DFT results

Crystal  Symmetry  System  Functional  Remark  Result  expt.
Zn2ScSn  P4/mmm  -  PBEsol  without LO-TO splitting  highest zone-center phonon frequency 258 cm-1  -
AgAuS  P21/m  +2% biaxial strain in the (100) plane  LDA  doubtful: the gap is so narrow that the bands may be crossed or inverted  calculated band gap 0.09 eV  -
Fe4GeSi3Y2  Amm2, #38  biaxially strained by +2.4% in the (001) plane  WC  -  density of states within about 0.2 eV of the Fermi level 0.715 states/eV per atom  -
L12 Pd3V  -  biaxially strained by +1.6% in the (111) plane  HSE06  not the ground state  net magnetic moment 0.46 μB/atom  -
RhAgCu4  F-43m  -  HISS  -  bulk modulus 139 GPa  -
Cl3LiPb  Pm, #6  -  PBEsol  without LO-TO splitting  highest zone-center phonon frequency 348 cm-1  -
CaMg3  Pm-3m, #221  -  r2SCAN  without LO-TO splitting  highest zone-center phonon frequency 230 cm-1  -
Li3TaO4  C2/m  -1% biaxial strain in the (001) plane  r2SCAN  -  mean lattice thermal conductivity at 300 K 7.841 W/(m K); mean lattice thermal conductivity at 300 K with a single isotope of each element 7.867 W/(m K)  -
alpha-Sn  Fd-3m, #227  biaxially strained by +4.5% in the (001) plane  r2SCAN  -  mean lattice thermal conductivity at 300 K 18.73 W/(m K); lattice thermal conductivity across the c axis at 300 K 19.90 W/(m K); lattice thermal conductivity along the c axis at 300 K 16.39 W/(m K); mean lattice thermal conductivity at 300 K with a single isotope of each element 19.68 W/(m K)  unstrained Sn (I41/amd): thermal conductivity 74 W/(m K) (in the basal plane, 300 K), thermal conductivity 51.8 W/(m K) (single crystal, along c, 298 K); unstrained Sn (tetragonal, I41/amd): thermal conductivity 0.64 W/(cm K) (298 K)
Al2PdSrZn  I4mm, #107  -  optB88-vdW  -  volume 20.6 Å³/atom  -
CaCdMgZn2  I-4m2, #119  -  PET-MAD-S 1.6 (machine-learned potential)  -  formation energy -0.25 eV/atom  -
LaN2  I4/mmm  -  MACE-MPA-0 (machine-learned potential)  without LO-TO splitting  highest zone-center phonon frequency 1201 cm-1  -
beta-cristobalite SiO2  I-42d  +2% uniaxial strain along [110]  HSE06  -  calculated smallest direct gap 7.597 eV  unstrained SiO2 (P42/mnm): optical gap 8.75 eV (single crystal, 290 K, optical absorption threshold)
Bi2Te3  P21/m, #11  -  HSE06  without LO-TO splitting  highest zone-center phonon frequency 143 cm-1  Bi2Te3 (R-3m): highest zone-centre phonon 134 cm⁻¹ (single crystal, 298 K, A1g Raman mode, bulk, Raman spectroscopy)
In2Ga3N5  I-4m2  at 2 GPa  r2SCAN  without LO-TO splitting  highest zone-center phonon frequency 682 cm-1  -
PbHg5Se2Te4  Cm  at 2 GPa  HISS  -  calculated smallest direct gap 0.931 eV  -
MnS2  Pa-3, #205  -  r²SCAN+rVV10  -  net magnetic moment 0.33 μB/atom  -
Mg4SnSe2Te3  R3m  -  HSE06  -  volume 25.0 Å³/atom  -
InN4Sc2Y  R-3m, #166  -  PET-OMAD-S (machine-learned potential)  -  bulk modulus 177 GPa  -
Br4Fr2ILi3  Cm, #8  -  r2SCAN  -  mean distance from I to its nearest neighbour 2.706 Å; mean distance from Br to its nearest neighbour 2.534 Å  -
Pt2Cu3  R-3m  +2.4% biaxial strain in the (0001) plane, other dimensions held  MEAM (force field)  -  lowest optical phonon at the zone centre (negative if imaginary) 42.02 cm⁻¹  -
B20 AlPt  P213, #198  -  SevenNet-0 (machine-learned potential)  -  volume 14.9 Å³/atom  -
PdPtSr2  R3m, #160  -  HSE06  -  volume 34.1 Å³/atom  -
As2Be2LiNa  P-3m1, #164  -  PBEsol  -  elastic constant C13 13.72 GPa; elastic constant C33 44.69 GPa; elastic constant C44 20.58 GPa; Poisson's ratio (Hill average) 0.195; longitudinal speed of sound in a polycrystal 5.428 km/s; transverse speed of sound in a polycrystal 3.340 km/s  -